r2SCAN meta-GGA run on Zr8O2N3 in C2/m, No. 12 finished: bulk modulus = 187 GPa
HSE06 hybrid DFT run on RhZrSb in F-43m, No. 216 finished: calculated band gap = 1.56 eV
optB86b-vdW run on ilmenite-type LiNbO3 in R-3 finished: volume = 11.1 Å³/atom; vs lab value: volume 11.26 Å³/atom (diffraction)
optB88-vdW run on GaS (gallium(II) sulfide) in R-3m, No. 166 finished: formation energy = -0.70 eV/atom; vs lab value: GaS (P63/mmc): formation enthalpy -46.4 kcal/mol, or -1.01 eV/atom (298 K, combustion calorimetry)
r2SCAN meta-GGA run on HgCu2SiS4 in Pmn21, No. 31 finished: density = 5.24 g/cm³, energy above competing phases = -1 meV/atom, cohesive energy = 3.58 eV/atom; vs lab value: density 5.2271 g/cm³ (orthorhombic, X-ray density)
r2SCAN meta-GGA run on (331)-oriented Ga8As7P surface in F-43m, No. 216 (remark: may be polar) finished: surface energy = 0.93 J/m2
r2SCAN+U run on Ni9O10 in P-1, No. 2 finished: shear modulus = 98 GPa, Young's modulus = 250 GPa
r2SCAN+rVV10 run on K2Sb3Te6 in C2/m, No. 12 finished: formation energy = -0.44 eV/atom